Crystal  Symmetry  System  measured  Theory  Remark  Result
As₂BGa  P3m1, No. 156  (112̄0)-oriented surface, 7.4 Å film  -  PET-OMat-S (machine-learned potential)  -  surface energy 0.32 J m⁻²
CaF2-type platinum dialuminide  -  (110)-oriented surface, 6.3 Å film  -  PW91  doubtful: it includes the strain energy of another functional's geometry  surface energy 1.36 J m⁻²
Au₄P₄PbSi  Amm2, No. 38  -  -  r2SCAN  doubtful: it includes the strain energy of another functional's geometry  ΔEf -0.03 eV/atom
rutile-type silica  -  (001)-oriented surface, 6.7 Å film  bulk SiO2 (P42/mnm): optical gap = 8.75 eV (single crystal, 290 K, optical absorption threshold)  HSE06@PBE  -  computed energy band gap 4.28 eV
TaNbO5  Pm  neutral Nb vacancy, 28-atom cell  -  LDA  doubtful: the moment doesn't fit the electron count, so bands are partly filled on this k-mesh  net magnetic moment of the simulation cell (spin only) 0.554 μ_B; maximum site-projected spin moment 0.234 μ_B
Ga2Al2P3Cl3  -  (100) film, about 10 Å thick (on the ordered crystal's own axes), with As for the outermost P  -  LDA  -  conduction band minimum below the vacuum level 4.26 eV
Cu₂InSb  P6̄m2, No. 187  (112̄0)-oriented surface, 8.4 Å film  -  PBE  -  computed energy band gap 0.00 eV
delta-gallium selenide  -  2D form, 2 layers  GaSe (P-6m2): ionisation energy = 5.4 eV (ultraviolet photoemission in ultrahigh vacuum)  r2SCAN+D3(BJ)  -  VBM depth below vacuum 5.71 eV
CoFe  -  film, in (001) orientation,, about 8 Å thick ({110} on the underlying cubic axes)  -  PBEsol  -  mean density of states in a window of roughly ±0.2 eV centred on EF 0.810 states/eV per atom; degree of spin polarisation around EF -58.03 %; maximum site-projected spin moment 2.824 μ_B
lithium arsenide  Pm3̄m, No. 221  -  Li3As (P63/mmc): volume = 16.27 Å³/atom (diffraction)  MACE-MPA-0 (machine-learned potential)  -  mean atomic volume 15.6 A^3/atom
kawazulite (Bi₂SeTe₂)  -  2D form, 2 layers  -  r2SCAN  -  VBM depth below vacuum 5.37 eV
MnO2  -  (100) film, about 9 Å thick, with Se for the outermost O  -  PBEsol  -  mean density of states in a window of roughly ±0.2 eV centred on EF 0.399 states/eV per atom; degree of spin polarisation around EF 16.22 %; maximum site-projected spin moment 2.834 μ_B
N₂TaV  Pmm2, No. 25  -  -  r2SCAN  -  mean density of states in a window of roughly ±0.4 eV centred on EF 0.109 states/eV per atom
Al₄MoTi  Amm2, No. 38  under -1% of biaxial strain in the (010) plane (on the ordered crystal's own axes)  -  PBEsol  -  mean density of states in a window of roughly ±0.4 eV centred on EF 0.617 states/eV per atom
ordered Sn₀.₅Si₀.₅  -  film, in (100) orientation,, about 11 Å thick, with In for the outermost Si  -  LDA  -  computed energy band gap 0.00 eV
ordered Mg₀.₂₅Zn₀.₇₅GeO₃  C2, No. 5  -  -  LDA  doubtful: it includes the strain energy of another functional's geometry  ΔEf -1.98 eV/atom